{"formula": "orthorhombic rubidium niobate", "sg": "Amm2, no. 38", "case": "on the lattice of KNbO3", "xc": "LAK", "theoretical direct gap E_g,dir [eV]": 3.163}
{"formula": "tetragonal YCd4SbO4", "sg": "P4/mmm, no. 123", "case": "on the lattice of YCd4AsO4", "xc": "AM05", "remark": "doubtful: the gap is so narrow that the bands may be crossed or inverted", "theoretical direct gap E_g,dir [eV]": 0.081}
{"formula": "wurtzite magnesium telluride", "case": "-4.5% biaxial strain in the (0001) plane, other dimensions held", "xc": "GW (G0W0 from PBE)", "theoretical direct gap E_g,dir [eV]": 3.997, "experimental value": "unstrained MgTe (β, wurtzite, P63mc): band gap = 3.49 eV (direct)"}
{"formula": "trigonal ordered In0.75Ga0.25N", "sg": "P3m1, no. 156", "case": "+1.6% uniaxial strain along [0001]", "xc": "hybrid DFT (HSE06)", "theoretical direct gap E_g,dir [eV]": 0.751}
{"formula": "Sn3MgO4", "case": "freestanding sheet, -0.75% biaxial strain in its plane", "xc": "DFT (LDA)", "theoretical direct gap E_g,dir [eV]": 2.701}
{"formula": "YAH (yttrium orthoaluminate)", "xc": "PBE0@PBE", "theoretical direct gap E_g,dir [eV]": 6.297}
{"formula": "rhombohedral ordered PbSe0.5Te0.5", "sg": "R-3m, no. 166", "xc": "GLLB-SC", "theoretical direct gap E_g,dir [eV]": 1.087, "experimental value": "PbSe0.5Te0.5 (alloy, Fm-3m): band gap = 0.3 eV (300 K, optical gap)"}
{"formula": "orthorhombic Cs2PtBr3F3", "sg": "Fmm2, no. 42", "case": "on the lattice of Cs2PtCl3F3", "xc": "PBE0", "theoretical direct gap E_g,dir [eV]": 3.442}
{"formula": "orthorhombic MgGeSb2", "sg": "Pna21, no. 33", "xc": "DFT (PBEsol)", "theoretical direct gap E_g,dir [eV]": 0.371}
{"formula": "c-sodium thioantimonate", "case": "+2% uniaxial strain along [111]", "xc": "HSE06@PBE", "theoretical direct gap E_g,dir [eV]": 2.966}
{"formula": "monoclinic ordered Ga0.5Al0.5N", "sg": "Pm, no. 6", "case": "-1.2% biaxial strain in the (010) plane", "xc": "HSE06@PBE", "theoretical direct gap E_g,dir [eV]": 4.395}
{"formula": "T1-phase NaNbO3", "sg": "Cmcm", "xc": "HSE06@PBE", "theoretical direct gap E_g,dir [eV]": 3.629, "experimental value": "NaNbO3 (Pbcm): smallest direct gap = 4.45 eV (295 K, spectroscopic ellipsometry)"}
{"formula": "tetragonal ordered Hf0.5Ti0.5O2", "sg": "P-4m2, no. 115", "xc": "GLLB-SC", "theoretical direct gap E_g,dir [eV]": 4.437}
{"formula": "trigonal BAl2N3", "sg": "P3m1, no. 156", "xc": "GW (G0W0 from PBE)", "theoretical direct gap E_g,dir [eV]": 5.582}
{"formula": "monoclinic HfPtS4", "sg": "P2/m, no. 10", "case": "-1.5% uniaxial strain along [001]", "xc": "GW (G0W0 from PBE)", "theoretical direct gap E_g,dir [eV]": 1.510}
{"formula": "AlB3N2P2", "sg": "Pmm2", "xc": "PBE+D3(BJ)", "remark": "doubtful: the gap is so narrow that the bands may be crossed or inverted", "theoretical direct gap E_g,dir [eV]": 0.427}
{"formula": "trigonal NaAuCl2", "sg": "P3m1, no. 156", "xc": "PBEsol0", "theoretical direct gap E_g,dir [eV]": 2.225}
{"formula": "MgScSe2I", "sg": "P2/m", "case": "on the lattice of MgAlSe2I", "xc": "B3LYP", "theoretical direct gap E_g,dir [eV]": 2.391}
{"formula": "cubic Li6NBr3", "sg": "Fm-3m, no. 225", "case": "at 16 GPa", "xc": "DFT (PBEsol)", "theoretical direct gap E_g,dir [eV]": 2.296}
{"formula": "Ge3N4", "sg": "I-43d", "xc": "DFT (PBE)", "theoretical direct gap E_g,dir [eV]": 1.974}
{"formula": "trigonal Ga5InN6", "sg": "P3m1, no. 156", "case": "-1% biaxial strain in the (0001) plane", "xc": "HSE06@PBE", "theoretical direct gap E_g,dir [eV]": 1.923}
{"formula": "orthorhombic Na2ZnSe2", "sg": "Ibam, no. 72", "case": "on the lattice of Na2ZnS2", "xc": "HSE06@PBE", "theoretical direct gap E_g,dir [eV]": 3.045, "experimental value": "unstrained Na2ZnSe2 (Ibam): band gap = 2.9 eV (powder, diffuse reflectance)"}
{"formula": "orthorhombic GeSi5", "sg": "Imm2, no. 44", "case": "+2% uniaxial strain along [001]", "xc": "HSE06@PBE", "theoretical direct gap E_g,dir [eV]": 1.707}
{"formula": "InScAl2N4", "sg": "P3m1", "xc": "hybrid DFT (HSE06)", "theoretical direct gap E_g,dir [eV]": 2.684}
{"formula": "SnSSe", "case": "freestanding sheet", "xc": "HSEsol", "theoretical direct gap E_g,dir [eV]": 2.195}
{"formula": "orthorhombic ordered Sn0.5Si0.25Ge0.25O2", "sg": "Immm, no. 71", "case": "+3% biaxial strain in the (001) plane, other dimensions held", "xc": "PBE0@PBE", "theoretical direct gap E_g,dir [eV]": 2.717}
{"formula": "ordered BiSbTe1.5Se1.5", "case": "freestanding sheet, -0.8% biaxial strain in its plane", "xc": "DFT (PBEsol)", "theoretical direct gap E_g,dir [eV]": 0.757}
{"formula": "demicheleite-(I) (bismuth sulfoiodide)", "xc": "DFT (LDA)", "theoretical direct gap E_g,dir [eV]": 1.629, "experimental value": "smallest direct gap = 1.63 eV (room-temperature photoluminescence peak)"}
{"formula": "monoclinic YScTa2O8", "sg": "P2, no. 3", "case": "+1.5% biaxial strain in the (001) plane", "xc": "HSEsol", "theoretical direct gap E_g,dir [eV]": 5.723}
{"formula": "platinum diselenide", "case": "freestanding sheet", "xc": "RPBE", "theoretical direct gap E_g,dir [eV]": 1.479}
{"formula": "orthorhombic Hg2MgSTe2", "sg": "Imm2, no. 44", "case": "+2% uniaxial strain along [100]", "xc": "DFT (PBE)", "remark": "doubtful: the gap is so narrow that the bands may be crossed or inverted", "theoretical direct gap E_g,dir [eV]": 0.038}
{"formula": "AuGaF4", "sg": "Cmmm", "xc": "r²SCAN+D3(BJ)-ATM", "theoretical direct gap E_g,dir [eV]": 0.835}